DFT results

spinel Ni2FeS4 | DFT (PBEsol) | volume: 14 Å³/atom; vs experiment: volume 15.14 Å³/atom (diffraction)
ordered In0.5Al0.5Sb (Pmn2_1, No. 31), -0.75% biaxial strain in the (100) plane | DFT (PBEsol) | energy relative to the unstrained cell: 1.035 meV/atom | mean in-plane stress, positive in tension: -0.694 GPa
Sr2GaMnO5F (Pmmm) | DFT (r2SCAN) (remark: not the ground state; doubtful) | density of states within about 0.2 eV of the Fermi level: 0.040 states/eV per atom | spin polarisation near the Fermi level: -12.48 %
B3N2Sb (P3m1) | DFT (PBEsol) | theoretical band gap: 0.0 eV
PtAgW2 (Pmm2, No. 25) | SCAN | density of states within about 0.2 eV of the Fermi level: 0.449 states/eV per atom | mean Fermi velocity: 4.663 10⁵ m/s
Al2Ni9Pd (P4/mmm, No. 123), -1% biaxial strain in the (001) plane | DFT (PBE) | volume: 11 Å³/atom
P2Se5 (Fdd2, No. 43) | PBE+D3(BJ) | volume: 27 Å³/atom; vs experiment: P2Se5 (P21/c): volume 26.97 Å³/atom (295 K, diffraction)
GaYN2 (P3m1, No. 156) | hybrid DFT (HSE06) | theoretical smallest direct gap: 2.162 eV
Pd2Fe3 (I4/mmm) | EAM (force field) (remark: without LO-TO splitting) | top optical phonon: 270 cm-1
MoW2O9 (P-3m1, No. 164), +2% biaxial strain in the (0001) plane | DFT (PBE) | lattice constant a: 5.524 Å | lattice constant c: 6.481 Å | density: 5.891 g/cm³ | mean distance to the nearest neighbour: 1.924 Å | shortest distance from W to its first shell of neighbours: 1.928 Å | longest distance from W to its first shell of neighbours: 1.928 Å
NbKO2S (P4mm, No. 99), +4.5% biaxial strain in the (001) plane, other dimensions held | GW (G0W0 from PBE) | theoretical band gap: 2.7 eV
NbTaO5 (P2/m, No. 10), -1.5% biaxial strain in the (010) plane | HSE06@PBE | theoretical smallest direct gap: 3.900 eV
L12 GaFe3 (Pm-3m, No. 221), spins ferromagnetic | rSCAN | density of states within about 0.4 eV of the Fermi level: 0.444 states/eV per atom | spin polarisation near the Fermi level: -44.62 % | largest spin moment on one atom: 2.540 μB; vs experiment: GaFe3 (Fm-3m): ordered moment 1.7 μB (for Fe)
ordered Sc0.5Ga0.5N (R-3m, No. 166), on the lattice of ScInN2 | revPBE | theoretical band gap: 1.5 eV
CuAgBr2 (R3m, No. 160), +0.75% uniaxial strain along [0001] | revPBE | mean electron mass: 0.21 m_e
Mg2TiO4 (P4122), -4.5% biaxial strain in the (001) plane, other dimensions held | DFT-LDA | mean distance to the nearest neighbour: 1.881 Å | shortest distance from O to its first shell of neighbours: 1.849 Å | longest distance from O to its first shell of neighbours: 2.006 Å
CuNaO (I4/mmm, No. 139) | SevenNet-l3i5 (machine-learned potential) | energy of formation: -1.0 eV/atom
Co3Pd (P-3m1), -1.5% uniaxial strain along [0001] | DFT (PBEsol) | lattice constant a: 2.570 Å | lattice constant c: 32.19 Å | density: 10.22 g/cm³ | mean distance to the nearest neighbour: 2.467 Å | shortest distance from Co to its first shell of neighbours: 2.395 Å | longest distance from Co to its first shell of neighbours: 2.595 Å
Ga3AlBa4Si4H4 (P3m1, No. 156), on the lattice of Sr4AlGa3Si4H4 | MACE-MPA-0 (machine-learned potential) | lowest optical phonon at the zone centre (negative if imaginary): 87.31 cm⁻¹
RuNi (R-3m, No. 166), on the lattice of NiCu | DFT-LDA (remark: doubtful) | net moment: 0.0 μB/atom
Nb2TaK3O9 (Cm, No. 8), +1% biaxial strain in the (001) plane | DFT (PBE) | mean electron mass: 0.49 m_e
CoCrO4 (Cmcm) | DFT (PBEsol) | theoretical band gap: 0.0 eV
TiCaNP (R3m, No. 160), on the lattice of CaHfNP | DFT (PBEsol) | density of states within about 0.2 eV of the Fermi level: 0.220 states/eV per atom | mean Fermi velocity: 4.469 10⁵ m/s
TaK2SbO6 (Fm-3m, No. 225) | AM05 | volume: 13 Å³/atom